Simulation summary

orthorhombic LuAlO3 (Imma, No. 74), neutral Lu vacancy, supercell of 40 atoms by WC => calculated largest gap near E_F 4.680 eV, calculated E_gap (HOMO-LUMO) 0.000 eV
monoclinic LaAlSe3 (C2/m, No. 12), I-for-Se substitution (next to 2 Al), 1/18 substitution by vdW-DF-C09 => calculated largest gap near E_F 1.195 eV, calculated E_gap (HOMO-LUMO) 0.000 eV
YAP (YAlO3), H-for-O substitution (5-fold site), x_H = 4.17% by GW (G0W0@r²SCAN) => calculated largest gap near E_F 4.736 eV, calculated E_gap (HOMO-LUMO) 2.060 eV
LaCoPoO6 (P312) by DFT (LDA) => calculated largest gap near E_F 0.778 eV, calculated E_gap (HOMO-LUMO) 0.778 eV
rhombohedral Ca4IrO6 (R-3c, No. 167) by hybrid DFT (HSE06) (remark: doubtful: the cell's symmetry or starting geometry may have kept it from a lower structure) => calculated largest gap near E_F 2.706 eV
inverse spinel NiAl2O4 (Imma, No. 74), neutral O vacancy (next to 2 Al and 2 Ni), supercell of 28 atoms by hybrid DFT (HSE06) => calculated largest gap near E_F 2.141 eV, calculated E_gap (HOMO-LUMO) 2.141 eV, net spin magnetization integrated over the cell 7.999 μ_B, maximum spin magnetic moment on a single atom 1.689 μ_B [experimental value: undoped NiAl2O4 (spinel, Fd-3m): optical gap 3.34 eV (ceramic, 298 K, UV-Vis absorption)]
delafossite CuGaO2, Mn-for-Cu substitution, x_Mn = 7.69% by DFT (LDA) => calculated largest gap near E_F 0.433 eV, calculated E_gap (HOMO-LUMO) 0.000 eV [experimental value: undoped CuGaO2 (R-3m): band gap 2.55 eV (powder, optical absorption)]
triclinic TiN3Cl3 (P-1, No. 2), neutral Cl vacancy (site 2 of 3), supercell of 28 atoms by HSE06+D3(BJ) (remark: doubtful) => calculated largest gap near E_F 1.781 eV
orthorhombic Ta2O5 (Pmmn, No. 59) by DFT (LDA) => calculated largest gap near E_F 2.245 eV, calculated E_gap (HOMO-LUMO) 2.245 eV [experimental value: Ta2O5 (phase not stated): band gap 4.0 eV (n-type)]
Hg2Zn4S3Se3 (P1), Mg substituting for Zn (site 2 of 4), 1 in 8 by B1WC => calculated largest gap near E_F 1.409 eV, calculated E_gap (HOMO-LUMO) 1.409 eV
MgVI4 (R-3m) by DSH => calculated largest gap near E_F 4.985 eV, calculated E_gap (HOMO-LUMO) 4.985 eV, maximum spin magnetic moment on a single atom 2.860 μ_B
rhombohedral GaAl6PAs6 (R3m, No. 160), neutral As-on-Al antisite defect (site 3 of 6), supercell of 42 atoms by hybrid DFT (HSE06) (remark: doubtful) => calculated largest gap near E_F 0.704 eV
LaYTa2O8 (C2), Zr substituting for Ta (site 1 of 2), 1 in 4 by SCAN => calculated largest gap near E_F 4.399 eV, calculated E_gap (HOMO-LUMO) 0.000 eV
trigonal MgZn5SeTe5 (P3m1, No. 156), neutral Te vacancy (site 5 of 5), supercell of 36 atoms by PBE0-1/3 => calculated largest gap near E_F 3.071 eV, calculated E_gap (HOMO-LUMO) 3.071 eV
tetragonal Ag2SbAlTe4 (I-4, No. 82), Zn-for-Ag substitution (site 2 of 2), 1/10 substitution by r²SCAN+rVV10 (remark: doubtful: it relaxed to a cell whose proportions differ from the given one's by over 8%) => calculated largest gap near E_F 0.482 eV, calculated E_gap (HOMO-LUMO) 0.337 eV
tetragonal CuBS2 (I-42d, No. 122), Na-for-Cu substitution, 1/10 substitution by hybrid DFT (HSE06) => calculated largest gap near E_F 2.778 eV, calculated E_gap (HOMO-LUMO) 2.778 eV [experimental value: undoped CuBS2 (I-42d): band gap 3.61 eV (powder, UV-Vis diffuse reflectance)]
monoclinic Ba2CoSi2O7 by DFT-PBEsol => calculated largest gap near E_F 0.715 eV, calculated E_gap (HOMO-LUMO) 0.715 eV
orthorhombic ordered CdS0.5Se0.5 (I2_12_12_1, No. 24) by DD-RSH-CAM => calculated largest gap near E_F 2.159 eV, calculated E_gap (HOMO-LUMO) 2.159 eV
hexagonal Mg3N2 (P6_3/mmc, No. 194), C-for-N substitution (5-fold site), 1/28 substitution by DFT-PBEsol => calculated largest gap near E_F 0.678 eV, calculated E_gap (HOMO-LUMO) 0.000 eV [experimental value: undoped Mg3N2 (Ia-3): band gap 2.8 eV]
trigonal Ba3MgTa2O9 (P-3m1, No. 164), Hf-for-Ta substitution, 1/6 substitution by MVS => calculated largest gap near E_F 4.147 eV, calculated E_gap (HOMO-LUMO) 0.000 eV
palmierite-type Sr3V2O8, Ti-for-Sr substitution (10-fold site), 1/6 substitution by hybrid DFT (HSE06) => calculated largest gap near E_F 2.465 eV, calculated E_gap (HOMO-LUMO) 2.107 eV, net spin magnetization integrated over the cell 2 μ_B, maximum spin magnetic moment on a single atom 1.528 μ_B [experimental value: undoped Sr3V2O8 (R-3m): band gap 3.75 eV (powder, UV-vis diffuse reflectance)]
monoclinic ordered ZnS0.25Se0.75 (Cm, No. 8) by GW (G0W0@r²SCAN) => calculated largest gap near E_F 2.570 eV, calculated E_gap (HOMO-LUMO) 2.570 eV
trigonal Mg2CdHgSe4 (P3m1, No. 156), In-for-Cd substitution, 1/4 substitution by WC => calculated largest gap near E_F 0.456 eV, calculated E_gap (HOMO-LUMO) 0.000 eV
monoclinic KYGeS4 (P2_1, No. 4), P-for-S substitution (site 3 of 4), 1/16 substitution by DFT (LDA) => calculated largest gap near E_F 1.341 eV, calculated E_gap (HOMO-LUMO) 0.028 eV [experimental value: undoped KYGeS4 (P21): band gap 3.15 eV]
MgAl2O4 (I41/amd) by optB88-vdW+SOC => calculated largest gap near E_F 5.573 eV, calculated E_gap (HOMO-LUMO) 5.573 eV
alpha-cristobalite GeO2 (P41212), Sb substituting for Ge, 1 in 8 by HISS => calculated largest gap near E_F 2.470 eV, calculated E_gap (HOMO-LUMO) 2.309 eV, net spin magnetization integrated over the cell 1 μ_B, maximum spin magnetic moment on a single atom 0.227 μ_B [experimental value: undoped GeO2 (rutile, P42/mnm): band gap 4.68 eV (10 K, optical absorption)]
rhombohedral Ac2GeI2 (R-3m, No. 166), Sn-for-Ge substitution, 1/7 substitution by rev-vdW-DF2 => calculated largest gap near E_F 0.383 eV, calculated E_gap (HOMO-LUMO) 0.383 eV
rhombohedral Li8PtO6 (R-3, No. 148), Mn-for-Li substitution (12-fold site), x_Mn = 6.25% by DD-r²SCANH => calculated largest gap near E_F 4.367 eV, calculated E_gap (HOMO-LUMO) 4.367 eV, net spin magnetization integrated over the cell 4 μ_B, maximum spin magnetic moment on a single atom 3.447 μ_B
Li6CuB4O10 (P1) by hybrid DFT (HSE06) (remark: doubtful) => calculated largest gap near E_F 4.246 eV
tetragonal ordered In0.4Al0.6Sb (I-4m2, No. 119), neutral Al-on-Sb antisite defect (site 1 of 3), supercell of 30 atoms by BEEF-vdW => calculated largest gap near E_F 0.599 eV, calculated E_gap (HOMO-LUMO) 0.000 eV
Zn3Al2O6 (R3m), neutral Al interstitial, 44-atom cell by DD-RSH-CAM => calculated largest gap near E_F 2.783 eV, calculated E_gap (HOMO-LUMO) 1.944 eV, net spin magnetization integrated over the cell 1 μ_B, maximum spin magnetic moment on a single atom 0.089 μ_B
monoclinic ordered Cd0.75Zn0.25Te (Pm, No. 6), neutral Cd vacancy (site 3 of 3), supercell of 32 atoms by hybrid DFT (HSE06) (remark: doubtful: the moment doesn't fit the electron count, so bands are partly filled on this k-mesh) => calculated largest gap near E_F 1.430 eV, calculated E_gap (HOMO-LUMO) 0.000 eV, net spin magnetization integrated over the cell 1.25 μ_B, maximum spin magnetic moment on a single atom 0.205 μ_B